Calculated properties

With r²SCAN, we obtain for CV2 (space group P-3m1, #164) (remark: without LO-TO splitting) a highest optical phonon frequency at Γ of 685 cm⁻¹. Calculations on Ti3CrCN3 (space group Cm) (-1% uniaxial strain along [001]) with GGA-PBEsol yield a net spin moment of 0.19 μB/atom. With rev-vdW-DF2, we obtain for Mo4SeTe7 (space group Pm) a crystal density of 7.575 g/cm³, a mean NN distance of 2.684 Å, a unit-cell edge length a of 6.067 Å, a unit-cell edge length b of 3.505 Å, a c-axis lattice parameter of 13.98 Å and an angle between the a and c axes of the conventional cell of 90.05 degrees. With PET-OMat-S (machine-learned potential), we obtain for 6H-SiC (-1.5% uniaxial strain along [0001]) a strain energy per atom of 4.065 meV/atom and a uniaxial stress (tension positive) of -8.204 GPa. With GGA-PBE, we obtain for Fe3Co2Ni (space group Cmmm, #65) a unit-cell edge length a of 3.908 Å, a unit-cell edge length b of 11.73 Å, a c-axis lattice parameter of 3.005 Å, a crystal density of 8.295 g/cm³, a mean NN distance of 2.455 Å and a minimum first-shell coordination distance d_min of Co of 2.445 Å. Calculations on Pd3Ge (space group Pm-3m, #221) with GGA-PBEsol yield a volume of 14.5 Å³/atom. Calculations on Li2PbO2 (space group C2/c) with r²SCAN yield a volume of 14.3 Å³/atom. With r²SCAN, we obtain for a 2D sheet of HfTe2 an ionization energy of 4.82 eV. In experiments on ZrN (Fm-3m), the C44 is 138 GPa (295 K, neutron scattering), the Poisson's ratio is 0.26 and the Debye temperature is 515 K (B1, calorimetric, computed per mole of metal atoms, not per mole of all atoms, low-temperature specific heat). Calculations on rocksalt ZrN (space group Fm-3m, #225) with AM05 yield an elastic constant C44 of 121.1 GPa, a VRH Poisson's ratio of 0.252, a longitudinal wave speed cL in a polycrystal of 8.052 km/s, a vt (polycrystal) of 4.639 km/s and an elastic-constant Debye temperature TD of 673.8 K. With GGA-PBEsol, we obtain for Mg2ZrTiO6 (space group P4/mmm, #123) a volume of 12.2 Å³/atom. With GW (G₀W₀@PBE), we obtain for YInAlN3 (space group P3m1, #156) a computed electronic band gap of 2.31 eV. With GGA-PBEsol, we obtain for Zn2GaSi (space group Fm-3m, #225) (at 8 GPa) (remark: doubtful: the k-mesh, or the interpolation on it, may be too coarse) a density of states within about 0.2 eV of the Fermi energy of 0.411 states/eV per atom and a ⟨vF⟩ of 11.30 10⁵ m/s. When unstrained NaOH (P21/m) is measured, the volume is 10.98 Å³/atom (diffraction). Calculations on α-NaOH (space group Cmcm, #63) (-0.5% uniaxial strain along [100]) with GGA-PBE yield a volume of 11.3 Å³/atom. With LDA, we obtain for ScZnAlO4 (space group R3m, #160) (-1.5% biaxial strain in the (0001) plane) a volume of 10.3 Å³/atom. With RPBE, we obtain for PTaO4 (space group Cmmm, #65) (remark: doubtful: it includes the strain energy of another functional's geometry) a ΔHf of -1.67 eV atom⁻¹. Experiment gives Al0.25Ga0.75N (alloy, amorphous) an optical gap of 4.1 eV (film, from transmission cutoff near 300 nm, UV-visible transmission). Calculations on Ga3AlN4 (space group Pm, #6) (-2.25% biaxial strain in the (001) plane, other dimensions held) with HSE06@PBE yield a computed electronic band gap of 4.07 eV. Calculations on W3MoS3Se5 (space group P3m1) (-3.6% biaxial strain in the (0001) plane, other dimensions held) with PBE+D3(BJ) yield a computed electronic band gap of 0.55 eV. Calculations on Hf2Ti3MoN6 (space group Cm, #8) with GGA-PBEsol yield a crystal density of 9.279 g/cm³, a mean NN distance of 2.111 Å, a unit-cell edge length a of 13.40 Å, a unit-cell edge length b of 3.049 Å, a c-axis lattice parameter of 6.128 Å and an angle between the a and c axes of the conventional cell of 103.4 degrees. Calculations on SnGeSeTe (space group Pmn2_1, #31) with LDA (remark: doubtful: the gap is so narrow that the bands may be inverted) yield a conduction-band effective mass of 0.23 mₑ. With r²SCAN, we obtain for MgLi2 (space group Fd-3m, #227) a lowest optical-branch frequency at the BZ center (negative for an imaginary mode) of 73.05 cm⁻¹. Calculations on BaSrHf2O6 (space group P4/mmm, #123) (-1% uniaxial strain along [110]) with r²SCAN yield a computed minimum direct band gap of 4.434 eV. In the lab, PtSb (P63/mmc) shows a volume of 20.20 Å³/atom (diffraction). Calculations on NiAs-type PtSb (space group P63/mmc) with r²SCAN yield a volume of 20.9 Å³/atom. Calculations on CdIn2Se2Te2 (space group C2, #5) with WC yield a computed electronic band gap of 0.62 eV. As measured, HfTiO4 (orthorhombic, Pbcn) has an optical gap of 3.42 eV (film, annealed, indirect allowed transition, XPS Hf:Ti 0.38:0.62, optical absorption). With HSE06, we obtain for HfTiO4 (space group Pmc2_1, #26) a computed electronic band gap of 4.29 eV. With PET-OMat-S (machine-learned potential), we obtain for In2AlGaSb3As (space group Cm, #8) a B0 of 44 GPa. Calculations on TiNbSi2 (space group Pmmm, #47) with PW91 yield a density of states within about 0.2 eV of the Fermi energy of 0.583 states/eV per atom and a ⟨vF⟩ of 4.796 10⁵ m/s. Calculations on NiCuAl (space group P3m1) with GGA-PBE yield a density of states within about 0.2 eV of the Fermi energy of 0.533 states/eV per atom and a ⟨vF⟩ of 4.898 10⁵ m/s. With LDA, we obtain for defect chalcopyrite CdAl2Te4 (space group I-4, #82) (+1.5% biaxial strain in the (001) plane) an orientationally averaged effective hole mass (harmonic average) of 0.274 mₑ, a strain energy per atom of 1.564 meV/atom and an average in-plane stress (tensile positive) of 0.560 GPa. Calculations on CsCl-type AlRh with GGA-PBEsol yield a density of states within about 0.2 eV of the Fermi energy of 0.268 states/eV per atom. Calculations on tetragonal ZrOS (+2% uniaxial strain along [110]) with GGA-PBEsol yield a strain averaged over the two transverse directions of -0.502 %. Calculations on TaWN2 (space group Imm2, #44) with GGA-PBE yield a density of states within about 0.2 eV of the Fermi energy of 0.355 states/eV per atom and a ⟨vF⟩ of 5.361 10⁵ m/s. Calculations on SnGeBi4Te8 (space group C2/m, #12) with GGA-PBE yield a volume of 32.7 Å³/atom.